With B3LYP, we obtain for antimony dioxide (space group Pna2<sub>1</sub>, no. 33) an average volume per atom of 13.6 Å^3/atom. Measurements on it find a volume of 12.81 Å³/atom (diffraction).

With r2SCAN+rVV10, we obtain for Sc2Al (space group P63/mmc) an average volume per atom of 21.1 Å^3/atom.